1. silver thallium indium iodide (Ag₂TlInI₄) in I422, No. 97: DFT-PBEsol conduction-band effective mass 0.38 m₀
2. Hf4Zr4C3N5 in P1, neutral Hf vacancy (site 4 of 4), 32-atom cell, from the pure elements: DFT-PBEsol defect formation enthalpy ΔH_f 5.77 eV
3. L12 LiAu₃: SevenNet-l3i5 (machine-learned potential) volume 16.9 Å³ per atom [measured: volume = 15.68 Å³/atom (diffraction)]
4. Si₆CN₇ in Pm, No. 6, dopants far apart: HSE06@PBE calculated maximum bandgap in the neighbourhood of the Fermi energy 2.951 eV, calculated energy gap between occupied and unoccupied states 1.687 eV, net μ_spin per cell 2 μB, largest single-site spin moment (m_max) 0.228 μB
5. TiCuAl₄ intermetallic in I4/mmm, No. 139, Au at the Cu position (AuCu), 1 out of 4: DFT-PBEsol a-axis length 6.370 Å, c 5.493 Å, mean dopant-site bond length (CN = 10) 2.709 Å, relative change in mean atomic volume 1.648 %
6. 9R-ZnS (11-20) in R3m, No. 160, film thickness 5.7 Å: PET-MAD-S 1.6 (machine-learned potential) surface energy γ 0.55 J/m²
7. HfZrNbN3 in Imm2, (010) surface, 4.5 Å film: DFT-PBE calculated energy band gap 0.00 eV
8. NiWO4 in P2/c, neutral Ni vacancy, 24-atom cell: DFT-r2SCAN (remark: not the ground state) mean outward relaxation of the nearest neighbours around the defect 0.117 Å, maximum host-atom displacement 0.138 Å
9. lanthanum iron germanide (LaFe₂Ge₂) in I4/mmm, No. 139, (100) surface plane, film thickness 8.2 Å: DFT-PBEsol (remark: doubtful) N(E) within ~0.2 eV of E_F 1.438 states/eV per atom
10. titanium tin sulfide (TiSnS₄) in Imma, No. 74: DFT-PBEsol formation energy -0.91 eV/atom
11. Sb, (11-20) film, about 11 Å thick, with As for the outermost Sb: DFT-PBEsol ionization energy 4.85 eV
12. CrPS₄ in C2/m, No. 12, 2D sheet, number of layers: 2: DFT-r2SCAN EA 4.88 eV
13. ScPtIn intermetallic in P31m, No. 157, neutral In-site vacancy (VIn), 27-atom supercell: DFT-PBE N(E) within ~0.4 eV of E_F 0.595 states/eV per atom
14. Al₂In₂P₂AsSb in Pm, No. 6: DFT (LDA) orientationally averaged effective hole mass (harmonic average) 0.148 m₀, highest Gamma-point phonon wavenumber of the calculated cell 407.1 cm-1
15. w-BN in P6₃mc, No. 186: DFT (LDA) (remark: doubtful: it includes the strain energy of another functional's geometry) formation energy -1.54 eV/atom [measured: formation enthalpy = -263.2 kJ/mol (powder, 298.15 K, fluorine bomb calorimetry)]
16. In₂Ga₄Se₃S₃ in Cm, No. 8: PBE+D3(BJ) conduction-band effective mass 0.14 m₀
17. RhPd intermetallic in P4/mmm, No. 123: DFT-PBEsol volume 14.0 Å³ per atom
18. tantalum tungsten selenide (TaWSe₄) in C2/m, No. 12: rVV10 (remark: doubtful: it includes the strain energy of another functional's geometry) formation energy -0.55 eV/atom
19. hcp Pt (10-10), film thickness 7.2 Å: DFT-PBEsol (remark: doubtful: it includes the strain energy of another functional's geometry) surface energy γ 1.64 J/m² [measured: Pt (Fm-3m): mean surface energy = 2.28 J/m² (at the melting point)]
20. scandium aluminum gallium oxide (Sc₄Al₃GaO₁₂) in R3, No. 146: DFT-PBEsol formation energy -3.17 eV/atom
21. hafnium tantalum carbide (HfTa₂C₃) in I4/mmm, No. 139, (001) surface plane, film thickness 20.2 Å: vdW-DF-cx work function 3.76 eV
22. Bi3InS3Se3 in Cm, I substituting for Se (next to 6 Bi), 1 in 9: PBE+D3(BJ) a-axis length 7.037 Å, b 4.061 Å, c 18.77 Å, mean dopant-site bond length (CN = 6) 3.277 Å, relative change in mean atomic volume 2.323 %
23. Fe₄Co intermetallic in I4/m, No. 87, (110) surface plane, film thickness 4.5 Å: DFT-PBE work function 4.06 eV
24. epsilon-TiH₂ in I4/mmm, No. 139: DFT-r2SCAN a-axis length 3.200 Å, c 4.173 Å [measured: a = 4.44 Å (ε, face-centred tetragonal, face-centred tetragonal cell, cathodically formed hydride layer)]